| formula | symmetry | system | method | remark | result | lab value |
|---|---|---|---|---|---|---|
| Mn$_{3}$PF$_{12}$ | Im$\bar{3}$m, No. 229 | - | PBE+U | - | average volume per atom 15.7 A^3/atom | - |
| Zr$_{5}$Hf$_{3}$N$_{8}$ | P$\bar{6}$m2, No. 187 | P$\bar{6}$m2 atomic arrangement with 38% mixed pairs | DFT-LDA | - | average volume per atom 11.4 A^3/atom | - |
| edgarbaileyite (Hg$_{6}$Si$_{2}$O$_{7}$) | - | ε_[010] = +1%, uniaxial | GGA-PBEsol | - | calculated minimum direct band gap 1.778 eV | - |
| Ge$_{3}$Si$_{3}$N$_{8}$ | C2, No. 5 | ε_[100] = +0.5%, uniaxial | HSE06@PBE | - | calculated minimum direct band gap 4.326 eV | - |
| fcc Ni | - | - | GGA-PBE | - | DOS near E$_{F}$ (about ±0.2 eV) 1.591 states/eV per atom; average Fermi velocity 2.945 10⁵ m/s; degree of spin polarisation around E$_{F}$ -78.73 %; largest on-site spin moment 0.666 μ_B; G$_{H}$ 95.85 GPa; E$_{VRH}$ 247.6 GPa | ordered moment 0.6 μB (fcc, for Ni, 0 K, neutron diffraction), shear modulus 76 GPa (fcc), Young's modulus 215 GPa (fcc) |
| ReTaS$_{3}$Se | P3m1, No. 156 | - | DFT-LDA | doubtful: it includes the strain energy of another functional's geometry | ΔH$_{f}$ -0.80 eV/atom | - |
| CrAsO$_{4}$ | I$\bar{4}$, No. 82 | - | HSE03 | - | calculated E$_{gap}$ 0.00 eV | - |
| ZnCaPF | P$\bar{6}$m2, No. 187 | under 6 GPa pressure | PBE0@PBE | - | calculated E$_{gap}$ 2.68 eV | - |
| Cu$_{6}$SeS$_{5}$ | P3m1, No. 156 | - | r2SCAN+SOC | - | DOS near E$_{F}$ (about ±0.4 eV) 0.326 states/eV per atom | - |
| Al2GaAs3 | I-4m2 | +2% biaxial strain in the (110) plane | SevenNet-l3i5 (machine-learned potential) | without LO-TO splitting | highest-frequency Γ mode without LO–TO splitting 361 1/cm | - |
| SnSSe | P3m1, No. 156 | P3m1 atomic arrangement with 40% mixed pairs | r2SCAN+D3(BJ) | - | density 5.169 g/cm³; mean nearest-neighbour distance 2.627 angstrom; lattice parameter a 3.743 angstrom; cell parameter along the c axis 30.41 angstrom | - |
| Al$_{2}$AsSb | R3m, No. 160 | (11$\bar{2}$0)-plane biaxial strain: +1% | PBE0 | - | calculated E$_{gap}$ 1.59 eV | - |
| C14 Laves phase TiFe2 | P63/mmc | - | RPBE | - | net magnetic moment μ 0.50 μB per atom | - |
| gamma′-Fe$_{4}$C | - | ε_[110] = +2.4%, uniaxial | PET-OMat-S (machine-learned potential) | - | average volume per atom 10.7 A^3/atom | - |
| Si3GeO8 | P1 | - | r²SCAN | - | lattice parameter a 4.949 angstrom; lattice constant b 7.079 angstrom; cell parameter along the c axis 7.194 angstrom; density 2.252 g/cm³; mean nearest-neighbour distance 1.625 angstrom | - |
| AlGa$_{3}$P$_{4}$ | P3m1, No. 156 | ε_[0001] = +1%, uniaxial | GW (G0W0 from PBEsol) | - | calculated minimum direct band gap 2.372 eV | - |
| Ti$_{3}$Zr$_{2}$Ba$_{2}$O$_{12}$ | R$\bar{3}$, No. 148 | - | AM05 | doubtful: it includes the strain energy of another functional's geometry | ΔH$_{f}$ -3.22 eV/atom | - |
| monoclinic InSe | - | ε_[010] = +0.75%, uniaxial | PBE+D3(BJ) | without LO-TO splitting | highest-frequency Γ mode without LO–TO splitting 211 1/cm | unstrained InSe (gamma (layered), R3m): highest zone-centre phonon 227 cm⁻¹ (Raman) |
| Tl$_{2}$NCl | Pmn2$_{1}$, No. 31 | - | DFT-LDA | doubtful | direction-averaged hole mass m$_{h}$ (harmonic mean) 0.793 mₑ | - |
| CoNi2Cu2 | R3m | - | r²SCAN | doubtful: it includes the strain energy of another functional's geometry | ΔH$_{f}$ 0.05 eV/atom | - |
| Fe4Co3Pt | Im-3m | - | GGA-PBEsol | - | average volume per atom 11.8 A^3/atom | - |
| Zn$_{5}$CuO$_{6}$ | P3m1, No. 156 | +2.25% shear deformation between [11$\bar{2}$0] and [0001] | SevenNet-0 (machine-learned potential) | - | strain energy per atom 0.576 meV/atom; shearing stress 0.667 GPa | - |
| SnNb$_{3}$ | Pm$\bar{3}$m, No. 221 | (111)-plane biaxial strain: -1.5% | GGA-PBE | - | average volume per atom 18.5 A^3/atom | unstrained SnNb3 (Pm-3n): volume 18.33 Å³/atom (diffraction) |
| AlNi$_{2}$Ti$_{2}$P | R3m, No. 160 | - | GGA-PBE | - | elastic modulus C$_{33}$ 264.4 GPa; elastic modulus C$_{44}$ 76.01 GPa | - |
| WRuP2Cl2 | P-6m2 | - | MACE-MPA-0 (machine-learned potential) | doubtful: it includes the strain energy of another functional's geometry | ΔH$_{f}$ -0.07 eV/atom | - |
| MoWCa$_{2}$O$_{8}$ | C2, No. 5 | - | optB88-vdW | - | direction-averaged hole mass m$_{h}$ (harmonic mean) 3.443 mₑ | - |
| Mg2Cd2Se3Te | P3m1 | - | GGA-PBE | - | average volume per atom 30.1 A^3/atom | - |
| BiPb$_{2}$ | P6/mmm, No. 191 | - | SevenNet-0 (machine-learned potential) | - | average volume per atom 32.0 A^3/atom | - |
| Zr$_{2}$CN | C2/m, No. 12 | - | PW91 | - | DOS near E$_{F}$ (about ±0.2 eV) 0.264 states/eV per atom | - |
| YSc3O6 | R3 | - | GGA-PBEsol | - | direction-averaged hole mass m$_{h}$ (harmonic mean) 1.082 mₑ | - |
| HfSiC$_{2}$ | R3m, No. 160 | ε_[1$\bar{1}$00] = +1.5%, uniaxial | GGA-PBE | - | average lateral strain -0.323 % | - |
| TiZrN$_{2}$ | P$\bar{3}$m1, No. 164 | using the ZrMoN$_{2}$ cell parameters | GGA-PBE | - | mean nearest-neighbour distance 2.202 angstrom; average nearest-neighbor distance at the 6-coordinate Ti site 2.145 angstrom | - |